| Formula | Space group | Functional | Mean atomic volume [Å³/atom] | expt. |
|---|---|---|---|---|
| α-copper(I) thiocyanate | - | vdW-DF2 | 18.1 | volume 16.53 Å³/atom (diffraction) |
| rock-salt europium monoxide | - | AM05 | 15.4 | volume 17.01 Å³/atom (diffraction) |
| rhombohedral cesium germanium tribromide | - | optB86b-vdW | 34.5 | - |
| titanium trisulfide (TiS3) | P21/m | optB86b-vdW | 18.4 | volume 18.12 Å³/atom (293 K, diffraction) |